Simulation summary

## FeAlO3 (R32), at 2 GPa
PET-OMat-S (machine-learned potential) results
lowest optical phonon at the zone centre (negative if imaginary): 197.1 cm⁻¹

## orthorhombic Na9Sn4 (Cmcm), +1% biaxial strain in the (001) plane
PET-MAD-S 1.6 (machine-learned potential) results
volume: 28.3 Å³ per atom
experiment: unstrained Na9Sn4 (Cmcm): volume 28.99 Å³/atom (diffraction)

## orthorhombic ordered Ta1.5Nb0.5O5 (Pmm2), +4.5% uniaxial strain along [001], other dimensions held
PET-OMat-S (machine-learned potential) results
energy relative to the unstrained cell: 19.74 meV/atom
uniaxial stress, positive in tension: 8.096 GPa

## PtPdCo2Si4 (Pm)
DFT-PBEsol results
density of states at the Fermi level: 0.241 states/eV per atom

## monoclinic WSn2Se6 (C2/m)
LAK results
calculated band gap: 0.00 eV

## hexagonal silica (P6_222), +1% biaxial strain in the (11-20) plane
DFT-PBE results
volume: 14.4 Å³ per atom
experiment: unstrained SiO2 (P6222): volume 13.23 Å³/atom (diffraction)

## SnSiO4 (P21)
rigid-ion Morse (force field) results
remark: doubtful: it relaxed to a cell whose proportions differ from the given one's by over 8%
bulk modulus: 23 GPa

## ilmenite TiFeO3 (R-3), -2.4% biaxial strain in the (0001) plane
DFT-PBE results
volume: 10.3 Å³ per atom
experiment: unstrained TiFeO3 (R-3): volume 10.53 Å³/atom (diffraction)

## orthorhombic TiMoS5 (Pmn2_1), at 2 GPa
RPBE results
density of states within about 0.4 eV of the Fermi level: 0.569 states/eV per atom

## Na2H2SbI (Pm)
HSE06@PBE results
calculated smallest direct gap: 1.536 eV

## rhombohedral Pb3P2O8, +3% biaxial strain in the (11-20) plane
DFT (LDA) results
mean electron mass: 0.52 electron masses

## orthorhombic ordered W0.5Mo0.5CoAl2 (Pmm2), -1% biaxial strain in the (001) plane
PET-OMat-S (machine-learned potential) results
remark: not the ground state
energy relative to the unstrained cell: 2.001 meV/atom
mean in-plane stress, positive in tension: -2.461 GPa

## tetragonal ordered Ba0.5Sr0.5TiO3 (P4/mmm)
DFT-PBE results
remark: doubtful
hole mass (harmonic mean over directions): 1.213 m_e

## trigonal KNiW2O8 (P-3m1)
PBE+U results
largest spin moment on one atom: 1.750 μB

## rhombohedral RuCoNi2Al4 (R-3m), -1.6% biaxial strain in the (0001) plane
DFT-PBE results
net moment: 0.14 μB per atom

## orthorhombic ordered Sn0.5Ge0.5N (Ima2), +3% biaxial strain in the (010) plane
PET-OMat-S (machine-learned potential) results
volume: 15.0 Å³ per atom

## trigonal Bi2Se (P-3m1), +2% biaxial strain in the (10-10) plane
DFT-r2SCAN results
lattice constant c: 24.94 Å
density: 8.496 g/cm³
mean distance to the nearest neighbour: 3.006 Å
shortest distance from Se to its first shell of neighbours: 2.924 Å
longest distance from Se to its first shell of neighbours: 3.404 Å
strain normal to the (10-10) plane: -1.784 %

## defect chalcopyrite cadmium gallium telluride, +1% biaxial strain in the (100) plane
DFT-PBEsol results
hole mass (harmonic mean over directions): 0.191 m_e
energy relative to the unstrained cell: 0.813 meV/atom
mean in-plane stress, positive in tension: 0.466 GPa

## CdI2-type tin diselenide
mBJ results
calculated smallest direct gap: 1.494 eV
experiment: smallest direct gap 1.97 eV (CdI2 type, single crystal, 77 K, allowed direct transitions, optical absorption edge)

## Ga3Al2Sb5 (R3m)
DFT-r2SCAN results
calculated band gap: 0.64 eV
experiment: Al0.4Ga0.6Sb (alloy, F-43m): band gap 1.16 eV (300 K, cast ingot, p-type 8.6e17 to 2.8e18 cm-3, optical)

## tetragonal Ba2ScSbO6 (P4/mmm), P4/mmm order with 33% unlike pairs
MACE-MPA-0 (machine-learned potential) results
volume: 14.5 Å³ per atom

## tetragonal CuInGeSe4 (I-4), -2% biaxial strain in the (001) plane
DFT-r2SCAN results
energy relative to the unstrained cell: 2.668 meV/atom
mean in-plane stress, positive in tension: -0.801 GPa

## niobium disulfide, freestanding sheet
DFT (LDA) results
remark: without LO-TO splitting
top optical phonon: 407 cm⁻¹

## CuAu-type In0.5Ga0.5P
HSE06@PBE results
calculated band gap: 1.48 eV
experiment: In0.5Ga0.5P (phase not stated): band gap 1.86 eV (lattice-matched to GaAs; varies with ordering)

## trigonal W3ReS4Se4 (P3m1), +1% biaxial strain in the (0001) plane
PBE+D3(BJ) results
volume: 18.7 Å³ per atom

## trigonal ordered MgCu2S1.5Te1.5 (P3m1)
DFT-PBEsol results
energy of formation: -0.44 eV per atom

## hexagonal Ba3BPO7 (P6_3mc), -1.5% uniaxial strain along [0001]
DFT-r2SCAN results
energy relative to the unstrained cell: 1.517 meV/atom
uniaxial stress, positive in tension: -1.816 GPa

## trigonal ordered W0.5Mo0.5S0.75Se1.25 (P3m1), -1% biaxial strain in the (0001) plane
GFN1-xTB (tight binding) results
volume: 18.2 Å³ per atom

## orthorhombic aluminum tantalate (Pbcn), -1.6% biaxial strain in the (010) plane
DFT-PBEsol results
lattice constant a: 4.400 Å
lattice constant b: 11.44 Å
lattice constant c: 4.687 Å
density: 7.652 g/cm³
mean distance to the nearest neighbour: 1.874 Å
shortest distance from Al to its first shell of neighbours: 1.854 Å
experiment: AlTaO4 (Pbcn): a = 4.473, b = 11.308, c = 4.775 Å (diffraction, on the paper's own axes); unstrained AlTaO4 (alumotantite, Pbcn): density 7.47 g/cm³

## rhombohedral BiSbSe2Te (R3m)
DFT (LDA) results
volume: 28.2 Å³ per atom

## antifluorite lithium telluride (Fm-3m)
PBE+D3 results
mean electron mass: 0.35 electron masses

## monoclinic ScAgI4 (P2/m)
PBE+D3(BJ) results
lattice constant a: 6.714 Å
lattice constant b: 4.142 Å
lattice constant c: 7.346 Å
density: 5.370 g/cm³
mean distance to the nearest neighbour: 2.900 Å
β of the conventional cell: 91.04 °